DFT results

GGA-PBE gives BaSnTi₂O₆ (I4mm, tetragonal) a mean atomic volume of 14.8 A^3/atom.

PET-MAD-S 1.6 (machine-learned potential) predicts that tetragonal perovskite PTO (remark: doubtful: it relaxed to a cell whose proportions differ from the given one's by over 8%) has a mean atomic volume of 13.1 A^3/atom. As measured, it has a volume of 12.66 Å³/atom (90 K, diffraction).

GGA-PBEsol predicts that rutile chromium dioxide (-2.4% biaxial strain parallel to (110)) has a mean atomic volume of 9.0 A^3/atom. Measurements on unstrained CrO2 (P42/mnm) find a volume of 9.50 Å³/atom (diffraction).

r²SCAN gives Pb₂ZrSnO₆ (Pmm2, orthorhombic) a mean atomic volume of 14.2 A^3/atom.

PET-OMAD-S (machine-learned potential) predicts that Cd₂Sn₂AsP₃ (Cm, monoclinic) has a mean atomic volume of 25.8 A^3/atom.

GFN1-xTB (tight binding) predicts that In3GaN4 (Pm) has a mean atomic volume of 16.1 A^3/atom.

EAM (force field) predicts that Zr2FeNi3 (R-3m) has a mean atomic volume of 13.5 A^3/atom.

RPBE predicts that BaMgBiCl (P4/nmm, tetragonal) (pressure: 1 GPa) has a mean atomic volume of 37.5 A^3/atom.

optB86b-vdW gives CoFe (Pm-3m) (remark: doubtful) a mean atomic volume of 10.3 A^3/atom. As measured, CoFe (Pm-3m) has a volume of 11.66 Å³/atom (diffraction).

MACE-MPA-0 (machine-learned potential) predicts that V2O5 (Cmmm) has a mean atomic volume of 12.0 A^3/atom. In the lab, V2O5 (Pmmn) shows a volume of 12.65 Å³/atom (diffraction).

GGA-PBEsol predicts that CdZn₄Te₅ (I-4m2, tetragonal) has a mean atomic volume of 29.1 A^3/atom.

rigid-ion Morse (force field) predicts that Ba₄TiSn₃O₁₂ (Im-3m, cubic) has a mean atomic volume of 13.7 A^3/atom.

r²SCAN predicts that W2Pt (Fm-3m) has a mean atomic volume of 18.5 A^3/atom.

SevenNet-l3i5+D3(BJ) (machine-learned potential) gives ferroelectric LiTaO3 (R3c) a mean atomic volume of 10.6 A^3/atom. When it is measured, the volume is 10.56 Å³/atom (diffraction).

r²SCAN gives Nb₃Ta₃PtAl (R3, rhombohedral) (+2.25% biaxial strain parallel to (0001)) a mean atomic volume of 17.7 A^3/atom.

rigid-ion Morse (force field) gives monoclinic ZrO2 (P21/c) (-1.5% uniaxial strain along [010]) a mean atomic volume of 11.9 A^3/atom. When unstrained ZrO2 (P21/c) is measured, the volume is 11.88 Å³/atom (diffraction).

r²SCAN+rVV10 gives Pb₄As₂S₅Te₂ (R-3m, rhombohedral) a mean atomic volume of 26.0 A^3/atom.

r²SCAN predicts that HfMoN2 (P-6m2) (at 5 GPa) has a mean atomic volume of 10.7 A^3/atom.

PET-MAD-S 1.6 (machine-learned potential) predicts that Pd2Si (P-62m) (+1.2% uniaxial strain along [1-100]) has a mean atomic volume of 14.2 A^3/atom. Experiment gives unstrained Pd2Si (P-62m) a volume of 13.94 Å³/atom (diffraction).

GGA-PBEsol predicts that MnP-type FeAs (Pnma) (-1.5% biaxial strain in the (001) plane) has a mean atomic volume of 12.7 A^3/atom. As measured, unstrained FeAs (Pnma) has a volume of 13.81 Å³/atom (diffraction).

PET-OMat-S (machine-learned potential) predicts that B₃N₂P (P3m1, trigonal) has a mean atomic volume of 7.7 A^3/atom.

GGA-PBE gives Ta₂Cu (P4/mmm, tetragonal) a mean atomic volume of 18.2 A^3/atom.

rev-vdW-DF2 predicts that GeSb₂S₄ (R3m, rhombohedral) has a mean atomic volume of 23.2 A^3/atom.

GGA-PBE predicts that B₃Ta₃N₈ (Pm, monoclinic) has a mean atomic volume of 11.3 A^3/atom.